Computed values

Crystal & Symmetry & Theory & Average volume per atom [Å³ per atom] & experiment \\
\hline
Ge$_{2}$BiSbTe$_{4}$Se & Cm, monoclinic & PET-MAD-S 1.6 (machine-learned potential) & 31.8 & - \\
Ta & Im-3m & optB88-vdW & 18.2 & volume = 18.01 Å³/atom (diffraction) \\
thenardite (Na$_{2}$SO$_{4}$) & - & MACE-MPA-0 (machine-learned potential) & 13.3 & volume = 12.67 Å³/atom (diffraction) \\
fluorite-type Al$_{2}$Pt & Fm$\bar{3}$m, cubic & DFT-PBEsol & 17.1 & volume = 17.20 Å³/atom (diffraction) \\
Zn$_{2}$SiGeN$_{4}$ & Pc, monoclinic & PBE+D3(BJ) & 11.0 & - \\
4H-Ag & P6$_{3}$/mmc, hexagonal & PET-MAD-S 1.6 (machine-learned potential) & 17.5 & volume = 18.04 Å³/atom (diffraction) \\
diamond cubic Sn & - & DFT-PBEsol & 35.0 & volume = 34.19 Å³/atom (diffraction) \\
SnGeTeSe & P1, triclinic & DFT-PBE & 29.2 & - \\
ordered InAs$_{0.75}$P$_{0.25}$ & P$\bar{4}$3m, cubic & PET-OMat-S+D3(BJ) (machine-learned potential) & 27.8 & - \\
CuPtIr & P3m1, trigonal & PET-OMat-S (machine-learned potential) & 14.1 & - \\
AlGa$_{2}$InO$_{6}$ & R3, rhombohedral & DFT (LDA) & 9.8 & - \\
PdCo & Fd$\bar{3}$m, cubic & DFT-PBE & 13.4 & - \\
rutile GeO2 & P42/mnm & PET-OMAD-S (machine-learned potential) & 9.4 & volume = 9.22 Å³/atom (diffraction) \\
1T-TaS$_{2}$ & P$\bar{3}$m1, trigonal & rVV10 & 19.9 & TaS2 (Fmm2): volume = 35.06 Å³/atom (diffraction) \\
SnGe3O4 & I4mm & rVV10 & 16.0 & - \\
Ge18SnC5 & P31m & DFT-PBEsol & 18.3 & - \\
B2 ZnLa & - & PET-MAD-S 1.6 (machine-learned potential) & 26.2 & volume = 26.37 Å³/atom (diffraction) \\
ordered Sn$_{0.25}$Si$_{0.75}$O$_{2}$ & P2, monoclinic & SevenNet-0+D3(BJ) (machine-learned potential) & 8.8 & - \\
Pd$_{6}$CoMn & P4/mmm, tetragonal & SevenNet-l3i5 (machine-learned potential) & 14.9 & - \\
HfSi$_{3}$O$_{8}$ & Immm, orthorhombic & MACE-MPA-0 (machine-learned potential) & 9.2 & - \\
B11 CuTi & - & DFT-PBEsol & 13.9 & volume = 14.22 Å³/atom (diffraction) \\
Pd2GeSi & Pmc21 & MACE-MPA-0 (machine-learned potential) & 15.5 & - \\
Ca2Sb & I4/mmm & DFT-PBEsol & 30.6 & Ca2Sb (I4mm): volume = 30.04 Å³/atom (diffraction) \\
HfSi$_{2}$C$_{3}$ & Cmc2$_{1}$, orthorhombic & DFT (r2SCAN) & 11.8 & - \\
2H-ZnSe & - & PET-OMAD-S (machine-learned potential) & 22.4 & volume = 22.39 Å³/atom (diffraction) \\
Al$_{5}$Ag$_{2}$Ni & Pmm2, orthorhombic & DFT-PBEsol & 15.2 & - \\
In2SeS & R3m & PBE+D3(BJ) & 27.4 & - \\
Ti$_{2}$GeO$_{6}$ & C222, orthorhombic & DFT-PBE & 19.2 & - \\
Sb2SeSI2 & Pmc21 & PBE+D3 & 31.6 & - \\
InAlGaScO$_{6}$ & R3, rhombohedral & SevenNet-0 (machine-learned potential) & 11.8 & - \\
ordered Ta$_{0.5}$Nb$_{0.5}$ & Cmmm, orthorhombic & DFT-PBEsol & 17.6 & - \\
VScCa$_{2}$O$_{6}$ & I4/m, tetragonal & PET-MAD-S 1.6+D3(BJ) (machine-learned potential) & 11.3 & - \\